## tin iridium oxide SnIrO4 (P2/c)
r2SCAN+rVV10 results
magnetic moment: 0.00 μB per atom

## vanadium dioxide(B) (C2/m)
r2SCAN+rVV10 results
volume: 11.2 Å³ per atom
experiment: volume 11.42 Å³/atom (diffraction)

## cobalt platinum gallium oxide CoPtGa2O6 (I4_1/acd)
r2SCAN+U results
formation energy: -1.48 eV per atom

## lanthanum nickel selenide La2Ni2Se5 (P2_1/m)
r2SCAN+rVV10 results
volume: 22.0 Å³ per atom

## Fe2SiO5 (I4_1/amd)
r²SCAN results
shear modulus: 84 GPa
Young's modulus: 221 GPa

## Ca5P3 (C2/m), (131) surface
r²SCAN results
surface energy: 0.81 J/m²

## ZnBaSbTe4 (P2_1/c)
r2SCAN+rVV10 results
formation energy: -0.78 eV per atom

## Mg2PdF6 (P-31m), transition: Néel
r2SCAN fit to orders, Monte Carlo results
Néel temperature by the fit to orders: 19 K

## titanium vanadium cobalt hydride Ti2VCo3H5 (P4/nmm)
r²SCAN results
shear modulus: 71 GPa
Young's modulus: 188 GPa

## Be3Te8SeO16F12 (Pm)
HSE06+D3 results
computed band gap: 5.13 eV

## francium silver indium bromide Fr2AgInBr6 (Fm-3m)
HSEsol results
formation energy: -1.28 eV per atom

## tantalum osmium carbide Ta38Os14C33 (P-3)
PBEsol results
volume: 11.9 Å³ per atom

## iron osmium oxide FeOsO4 (P2/c)
r2SCAN+U results
volume: 10.5 Å³ per atom

## zirconium platinum silicide Zr4PtSi4 (P2_1/c)
the RPA on formation and cohesion (on r2SCAN's orbitals) results
remark: from hcp Zr
formation energy by the RPA: -0.84 eV per atom

## Ti3Ca4Sr4Ge5O24 (I4_1/a)
r²SCAN results
density: 4.45 g/cm³
energy above competing phases: 26 meV/atom
cohesive energy: 5.76 eV/atom

## Rh2Fe2ThYGeSi3 (P4mm)
r²SCAN results
density: 7.87 g/cm³
energy above competing phases: 24 meV/atom
cohesive energy: 5.64 eV/atom
states at Fermi level: 0.33 per eV per atom

## cobalt iridium oxide CoIrO3 (P6_3/mmc)
r2SCAN+U results
remark: the magnetic order is undecided
magnetic moment: 0.00 μB per atom

## LiMn2O4 (lithium manganate) (P2_13)
r2SCAN+U results
formation energy: -2.07 eV per atom
experiment: LiMn2O4 (Fd-3m): formation enthalpy -1381 kJ/mol (298 K)

## AlYSiTe (P3m1)
HSE06 results
computed band gap: 0.33 eV

## nickel cobalt sulfide Ni2CoS6 (P2_1/c)
r²SCAN results
remark: the magnetic order is undecided
largest atomic moment: 1.25 μB
magnetisation: 0.00 T
lead of parallel spins over the best other order: -22 meV per magnetic atom

## (103) In2Ge2Te surface (I4_1/amd)
r2SCAN+rVV10 results
surface energy: 0.66 J/m²

## Na3VO4 (trisodium vanadate) (P6_3mc)
r²SCAN results
magnetic moment: 0.00 μB per atom

## IrO5As (Pnna)
r2SCAN+rVV10 results
largest atomic moment: 0.63 μB
magnetisation: 0.03 T
lead of parallel spins over the best other order: -6 meV per magnetic atom

## NbTa2Zr6C2N7 (R-3m)
r²SCAN results
density: 8.88 g/cm³
energy above competing phases: 45 meV/atom
cohesive energy: 7.41 eV/atom
states at Fermi level: 0.23 per eV per atom